formula, space group, case, theory, remark, result, measured
Zr3FeCu(110), No. 12, d_slab = 9.1 Å, DFT-LDA, -, work function φ 3.5 eV, -
tetragonal PbTiO3, P4mm, "Ru substituting for Ti, 1 in 8", r2SCAN+rVV10, -, ΔE_sub 7.2 eV, -
PtAg5, No. 187, "Cu_Ag center (site 2 of 3), 1 in every 20 substituted", r2SCAN meta-GGA, -, ΔE_sub 0.4 eV, -
Y2ZnSn(010), No. 11, d_slab = 4.2 Å, HSE06 hybrid DFT, -, work function φ 3.0 eV, -
Zr6IrSn2, No. 189, -, HSE06 hybrid DFT, -, "near-Fermi-level density of states (DOS, window half-width ≈ 0.4 eV) 0.722 states/eV per atom", -
A15 Zr3Au, -, -, WC, -, "near-Fermi-level density of states (DOS, window half-width ≈ 0.4 eV) 1.061 states/eV per atom", -
Sr2FeAuO6(11-20), No. 148, d_slab = 5.6 Å, HSEsol, not the ground state, calculated Eg 0.8 eV, -
Pt2Pd3Zn2, -, "(100) film, thickness t ≈ 13 Å (ordered-cell indices), Ni substitution at the outermost Pd sites", HSE06 hybrid DFT, -, "near-Fermi-level density of states (DOS, window half-width ≈ 0.2 eV) 0.306 states/eV per atom; spin polarization near the Fermi level -7.94 %; highest spin moment of any atom 1.005 μ_B", -
ZnCN2 (zinc carbodiimide), No. 166, "(10-10) face, d_slab = 9.3 Å", DFT-LDA, -, calculated Eg 0.9 eV, bulk ZnCN2 (I-42d): band gap = 4.32 eV (indirect gap)
CaPt7Bi2P2, No. 139, "Ni_Pt center (12-fold site), 1 in every 14 substituted", r2SCAN meta-GGA, -, "near-Fermi-level density of states (DOS, window half-width ≈ 0.4 eV) 0.373 states/eV per atom", -
Pb2CGe(11-20), No. 160, d_slab = 6.1 Å, DFT (PBEsol), -, "near-Fermi-level density of states (DOS, window half-width ≈ 0.2 eV) 0.326 states/eV per atom", -
Sc5Ru4Ga, No. 123, -, DFT-LDA, -, calculated Eg 0.0 eV, -
TaNiP, No. 62, -, DFT-LDA, -, "near-Fermi-level density of states (DOS, window half-width ≈ 0.4 eV) 0.347 states/eV per atom", -
Sr2CoCuP2(11-20), No. 187, d_slab = 3.9 Å, r2SCAN meta-GGA, -, surface energy 0.9 J/m2, -
Co2AlSi, P4/mmm, -, PET-OMat-S (machine-learned potential), -, average volume per atom 11 Å³ per atom, -
ZrRuFeSn, F-43m, "(110) surface, 11.1 Å film", MACE-MPA-0 (machine-learned potential), -, surface energy 1.6 J/m2, -